With r2SCAN+D3(BJ), we obtain for orthorhombic InGaS3 in Cmc2_1, orthorhombic a cell length a of 3.762 Å, a b-axis lattice constant of 19.23 Å, a unit-cell parameter c of 6.154 Å, a density ρ of 4.188 g/cm^3 and a mean nearest-neighbor separation of 2.327 Å. Experiment gives it a = 3.811, b = 19.06, c = 6.194 Å (on the paper's own axes).
Calculations on trigonal WTiSi2C4 in P3m1, trigonal with DFT (r2SCAN) yield a cell length a of 3.158 Å, a unit-cell parameter c of 10.81 Å, a density ρ of 5.973 g/cm^3 and a mean nearest-neighbor separation of 1.928 Å.
Calculations on tetragonal BeHg3S4 in I-42m, tetragonal ((001) plane strained biaxially by +1%) with hybrid DFT (HSE06) yield a cell length a of 5.707 Å, a unit-cell parameter c of 11.04 Å, a density ρ of 6.825 g/cm^3, a mean nearest-neighbor separation of 2.295 Å, a min. Hg–1NN distance of 2.554 Å and a first-shell Hg bond distance (max.) of 2.588 Å.
With DFT (r2SCAN), we obtain for trigonal TiVRuC in P-3m1, trigonal a cell length a of 2.912 Å, a unit-cell parameter c of 12.99 Å, a density ρ of 7.379 g/cm^3 and a mean nearest-neighbor separation of 2.200 Å.
With hybrid DFT (HSE06), we obtain for KAu2PSe4 in I222 (at 4.5 GPa) a cell length a of 6.411 Å, a b-axis lattice constant of 7.687 Å, a unit-cell parameter c of 7.931 Å, a density ρ of 6.626 g/cm^3, a mean nearest-neighbor separation of 2.400 Å and a min. P–1NN distance of 2.209 Å.
With DFT (PBEsol), we obtain for tetragonal PrSF in P4/nmm, tetragonal a cell length a of 3.885 Å, a unit-cell parameter c of 6.879 Å, a density ρ of 6.139 g/cm^3 and a mean nearest-neighbor separation of 2.626 Å. In the lab, it shows a = 3.96 Å (PbFCl type, X-ray powder diffraction) and a density of 5.9 g/cm³ (tetragonal PbFCl type, X-ray density).
Calculations on hexagonal Pt3Pd3GeSi2 in P-62m, hexagonal with DFT (r2SCAN) yield a cell length a of 6.445 Å, a unit-cell parameter c of 3.703 Å, a density ρ of 12.88 g/cm^3 and a mean nearest-neighbor separation of 2.446 Å.
With DFT (r2SCAN), we obtain for trigonal SrLaAg2Ga2 in P-3m1, trigonal (+2.4% [11-20] uniaxial strain) (remark: doubtful: the k-mesh, or the interpolation on it, may be too coarse) a cell length a of 4.698 Å, a unit-cell parameter c of 7.842 Å, a first-shell Sr bond distance (max.) of 3.921 Å and a strain averaged over the two transverse directions of -1.393 %.
With DFT (r2SCAN), we obtain for In3GaP4 in Pm a cell length a of 6.721 Å, a b-axis lattice constant of 4.082 Å, a unit-cell parameter c of 7.089 Å, a density ρ of 4.594 g/cm^3, a mean nearest-neighbor separation of 2.462 Å and a ∠(a, c) of the conventional cell of 90.02 deg.
With DFT (r2SCAN), we obtain for Ba2ScO3 in Immm (+1.5% uniaxial strain along [001]) a cell length a of 3.829 Å, a b-axis lattice constant of 4.169 Å, a unit-cell parameter c of 13.96 Å, a density ρ of 5.479 g/cm^3, a mean nearest-neighbor separation of 2.322 Å and a min. Ba–1NN distance of 2.772 Å.
Calculations on triclinic NBrCl in P-1, triclinic ((100) plane strained biaxially by +2.4%) with HSE06+D3 yield a cell length a of 4.095 Å, a b-axis lattice constant of 6.815 Å, a unit-cell parameter c of 7.345 Å, a density ρ of 2.334 g/cm^3, a mean nearest-neighbor separation of 1.949 Å and a min. Cl–1NN distance of 2.372 Å.
Calculations on trigonal Cu3O in P-31m, trigonal (P = 12 GPa) with DFT (r2SCAN) yield a cell length a of 4.607 Å, a unit-cell parameter c of 4.374 Å, a density ρ of 8.536 g/cm^3, a mean nearest-neighbor separation of 2.017 Å, a min. O–1NN distance of 2.017 Å and a first-shell O bond distance (max.) of 2.017 Å.
With DFT (r2SCAN), we obtain for tetragonal Hf2MoPt in P4/mmm, tetragonal a cell length a of 3.335 Å, a unit-cell parameter c of 6.483 Å, a density ρ of 14.93 g/cm^3, a mean nearest-neighbor separation of 2.850 Å and an average bond length from Hf to its 14 closest atoms of 3.051 Å.
With HSE06+D3, we obtain for CClF3 in Cmc21 (at 4 GPa) a cell length a of 6.605 Å, a b-axis lattice constant of 9.004 Å, a unit-cell parameter c of 4.392 Å, a density ρ of 2.656 g/cm^3, a mean nearest-neighbor separation of 1.409 Å and a min. F–1NN distance of 1.331 Å.
Calculations on tetragonal Cu2AlBSe4 in I-4, tetragonal (+1.5% [001] uniaxial strain) with hybrid DFT (HSE06) yield a cell length a of 5.435 Å, a unit-cell parameter c of 10.55 Å, a density ρ of 5.123 g/cm^3, a mean nearest-neighbor separation of 2.210 Å, a min. Al–1NN distance of 2.405 Å and a first-shell Al bond distance (max.) of 2.405 Å.
Calculations on rhombohedral BaAl2TiO6 in R-3, rhombohedral with DFT (r2SCAN) yield a cell length a of 4.978 Å, a unit-cell parameter c of 18.83 Å, a density ρ of 4.131 g/cm^3 and a mean nearest-neighbor separation of 1.967 Å.
Calculations on SrMg2P2 in P-3m1 with DFT (r2SCAN) yield a cell length a of 4.294 Å, a unit-cell parameter c of 7.255 Å, a density ρ of 2.841 g/cm^3 and a mean nearest-neighbor separation of 2.704 Å.
Calculations on Cd3Ir2Ag in P4/mmm with DFT (r2SCAN) yield a cell length a of 3.278 Å, a unit-cell parameter c of 9.566 Å, a density ρ of 13.40 g/cm^3 and a mean nearest-neighbor separation of 2.791 Å.
Calculations on monoclinic ordered PbCdS1.5Te0.5 in Cm, monoclinic with hybrid DFT (HSE06) yield a cell length a of 13.61 Å, a b-axis lattice constant of 4.038 Å, a unit-cell parameter c of 7.695 Å, a density ρ of 6.813 g/cm^3, a mean nearest-neighbor separation of 2.720 Å and a ∠(a, c) of the conventional cell of 95.90 deg.
With DFT (r2SCAN), we obtain for tetragonal MgScTi2N in P4/mmm, tetragonal a cell length a of 4.205 Å, a unit-cell parameter c of 4.445 Å, a density ρ of 3.782 g/cm^3 and a mean nearest-neighbor separation of 2.301 Å.
With DFT (r2SCAN), we obtain for hexagonal Y3PdIn2Al3 in P-62m, hexagonal a cell length a of 7.170 Å, a unit-cell parameter c of 4.429 Å, a density ρ of 5.757 g/cm^3 and a mean nearest-neighbor separation of 2.823 Å.
Calculations on tetragonal WZnAl2 in I-4m2, tetragonal ((001) plane strained biaxially by +1%) with DFT (r2SCAN) yield a cell length a of 3.740 Å, a unit-cell parameter c of 8.416 Å, a density ρ of 8.553 g/cm^3, a mean nearest-neighbor separation of 2.645 Å, a min. W–1NN distance of 2.645 Å and a first-shell W bond distance (max.) of 2.815 Å.
Calculations on tetragonal NbSiSb in P4/nmm, tetragonal with DFT (r2SCAN) yield a cell length a of 3.654 Å, a unit-cell parameter c of 8.216 Å, a density ρ of 7.348 g/cm^3 and a mean nearest-neighbor separation of 2.703 Å.
Calculations on hexagonal IrGe in P6_3/mmc, hexagonal with DFT (r2SCAN) yield a cell length a of 3.689 Å, a unit-cell parameter c of 5.489 Å, a density ρ of 13.60 g/cm^3, a mean nearest-neighbor separation of 2.533 Å and an average bond length from Ge to its 6 closest atoms of 2.533 Å.
With DFT (r2SCAN), we obtain for tetragonal Sr2Cr3As2O2 in I-4m2, tetragonal a cell length a of 4.052 Å, a unit-cell parameter c of 18.59 Å, a density ρ of 5.580 g/cm^3, a mean nearest-neighbor separation of 2.383 Å, a min. O–1NN distance of 2.026 Å and a first-shell O bond distance (max.) of 2.026 Å.
Calculations on W2GaC in R3m (+2.4% biaxial strain in the (0001) plane) with DFT (r2SCAN) yield a cell length a of 3.067 Å, a unit-cell parameter c of 19.68 Å, a density ρ of 13.97 g/cm^3, a mean nearest-neighbor separation of 2.280 Å, a min. Ga–1NN distance of 2.729 Å and a first-shell Ga bond distance (max.) of 3.067 Å.
With hybrid DFT (HSE06), we obtain for Na2AgCl3 in Immm (-1% biaxial strain in the (001) plane) a cell length a of 3.961 Å, a b-axis lattice constant of 5.574 Å, a unit-cell parameter c of 12.03 Å, a density ρ of 3.253 g/cm^3, a mean nearest-neighbor separation of 2.787 Å and a min. Cl–1NN distance of 2.787 Å.
With DFT (r2SCAN), we obtain for orthorhombic V2Co3Ni in Cmmm, orthorhombic (P = 10 GPa) a cell length a of 3.536 Å, a b-axis lattice constant of 10.71 Å, a unit-cell parameter c of 3.334 Å, a density ρ of 8.871 g/cm^3, a mean nearest-neighbor separation of 2.406 Å and a min. Ni–1NN distance of 2.430 Å.
Calculations on MgPb5SSe5 in P2/m with hybrid DFT (HSE06) yield a cell length a of 7.412 Å, a b-axis lattice constant of 4.260 Å, a unit-cell parameter c of 10.44 Å, a density ρ of 7.491 g/cm^3, a mean nearest-neighbor separation of 2.932 Å and a ∠(a, c) of the conventional cell of 90.17 deg.
With DFT (r2SCAN), we obtain for monoclinic Au2AsPO8 in C2, monoclinic (remark: doubtful: two programs disagree under PBEsol) a cell length a of 7.864 Å, a b-axis lattice constant of 5.788 Å and a mean nearest-neighbor separation of 1.682 Å.
With hybrid DFT (HSE06), we obtain for InAlSb2 in P-4m2 (-1.6% biaxial strain in the (001) plane) a cell length a of 4.421 Å, a unit-cell parameter c of 12.91 Å, a density ρ of 5.072 g/cm^3, a mean nearest-neighbor separation of 2.720 Å, a min. Al–1NN distance of 2.674 Å and a first-shell Al bond distance (max.) of 2.685 Å.
Calculations on orthorhombic ordered Cs0.5Rb0.5LiZnO2 in C222, orthorhombic (-2% [001] uniaxial strain) with DFT (r2SCAN) yield a cell length a of 5.010 Å, a b-axis lattice constant of 11.81 Å, a unit-cell parameter c of 4.890 Å, a density ρ of 4.903 g/cm^3, a mean nearest-neighbor separation of 2.221 Å and a min. Cs–1NN distance of 3.169 Å.